| crystal | symmetry | case | theory | result | measured |
|---|---|---|---|---|---|
| Co5U | No. 166 | - | r2SCAN | density 11.23 g/cm³; energy above competing phases 35 meV/atom; cohesive energy 4.87 eV/atom; states at Fermi level 0.85 per eV per atom | - |
| Mg2SnGeN4 | Pc | - | AFQMC on cohesion (with the RPA's size correction) | cohesive energy by AFQMC 4.384 eV per atom; share of the cohesive energy that comes from correlation 47 % | - |
| Zn9Ni2Ba(101) slab | No. 141 | spin-unpolarized | r2SCAN | work function 3.24 eV | - |
| Ba3P2Se8 | No. 14 | - | diffusion Monte Carlo on cohesion (with LDA's fixed nodes) | cohesive energy by diffusion Monte Carlo 3.83 eV per atom | - |
| SnBi12O20 | No. 197 | - | HSE06 | calculated band gap 3.51 eV | band gap = 2.86 eV (powder, 295 K, diffuse reflectance) |
| V5Ti(120) slab | No. 2 | - | PBEsol | work function 4.59 eV | - |
| BaSc2(SeO3)4 | P-1 | - | r2SCAN+rVV10 | bulk modulus 47 GPa | - |
| AuY3(021) slab | No. 62 | - | r2SCAN | surface energy 1.12 J/m² | - |
| Nb5TiC6 | No. 12 | - | PBEsol+DMFT at 600 K with a fixed double counting, paramagnetic | paramagnet's gap by DMFT 0.0 eV; mass enhancement by DMFT 1.07; electronic heat capacity coefficient γ by DMFT, per formula unit 11.5 mJ/(mol K²); instantaneous local moment by DMFT 1.654 μB; lasting local moment by DMFT 0.06 μB | - |
| Ruddlesden-Popper TiSr2O4 | - | - | AFQMC on the volume (with the RPA's size correction) | bulk modulus by AFQMC 132.4 GPa; volume by AFQMC 13.54 Å³ per atom; correction by AFQMC to the volume -0.4 % | volume = 13.58 Å³/atom (diffraction) |
| NaNiSn | Pnma | - | r2SCAN | density 5.75 g/cm³; cohesive energy 3.13 eV/atom; states at Fermi level 0.39 per eV per atom | - |
| HgAg2GeSe4 | No. 121 | - | r2SCAN+rVV10 | density 6.40 g/cm³; energy above competing phases 23 meV/atom; cohesive energy 2.96 eV/atom | - |
| AlMnFe2 | No. 139 | - | r2SCAN | volume 12.7 Å³ per atom | - |
| Mg4SiS6(11-1) slab | No. 9 | - | r2SCAN | surface energy 0.51 J/m² | - |
| Mg3Pd | P63/mmc | - | derived from r2SCAN and from the RPA on formation and cohesion (on r2SCAN's orbitals) | disagreement between the RPA's formation energy and the functional's 0.008 eV per atom | - |
| Ta6W3Mo | P21/m | - | r2SCAN | shear modulus 64 GPa; Young's modulus 176 GPa | - |
| SbSiTe3 | No. 148 | - | r2SCAN | calculated least direct gap 0.92 eV | band gap = 0.6 eV (powder, optical absorption edge) |
| Os4Lu3Si13(110) slab | No. 223 | - | r2SCAN | work function 4.30 eV | - |
| GeSi7 | No. 215 | - | HSE06 | calculated band gap 0.96 eV | - |
| Cr5B3 | No. 140 | - | r2SCAN | net magnetic moment 0.00 μB per atom | - |
| Zn4SeS3(11-20) slab | No. 160 | - | r2SCAN | surface energy 0.49 J/m² | - |
| rock-salt ThC | - | - | the RPA on the volume (on r2SCAN's orbitals) | volume by the RPA 19.33 Å³ per atom | - |
| NaTl2InF6 | Fm-3m | - | r2SCAN | density 6.78 g/cm³; energy above competing phases -35 meV/atom; cohesive energy 3.84 eV/atom | - |
| CaMn2F6 | P42/mnm | (103) surface | r2SCAN+U | surface energy 0.61 J/m² | - |